compound, symmetry, case, method, calculated energy band gap [eV], experiment
InSc₃N₄, P-43m, +1% biaxial strain in the (111) plane, rev-vdW-DF2, 2.08, -
SnSSe, -, isolated sheet, r2SCAN, 1.21, -
AlIn₃N₄, C2/m, "+2% uniaxial strain along [010], other dimensions held", HSE06@PBE, 1.18, -
Al3PAs2, P3m1, -, HSE06@PBE, 2.05, -
high-temperature clinoenstatite (MgSiO3), C2/c, -2% uniaxial strain along [001], PBEsol0, 6.95, "unstrained MgSiO3 (enstatite, Pbca): band gap = 8.8 eV (300 K, normal-incidence specular reflectance)"
Mg₃Se₂Te, P3m1, -0.75% biaxial strain in the (0001) plane, PBEsol, 1.57, -
SnTiSr₂O₆, P4/mmm, -, B3LYP, 4.78, -
HfZrO₄, I-4m2, -, PBEsol+U, 3.93, -
HfTaSi, P3₂12, -, MS2, 0.00, -
ReSnS₄, P-6m2, -1.5% uniaxial strain along [1-100], PBE+D3(BJ), 0.00, -
Pb₂ScSbO₆, P4/mmm, -3% uniaxial strain along [110], HSE06, 3.18, -
LaPd2Ge2, I4/mmm, at 8 GPa, r2SCAN, 0.00, "LaPd2Ge2 (I4/mmm) at ambient pressure: band gap = 0 eV (a metal, no gap)"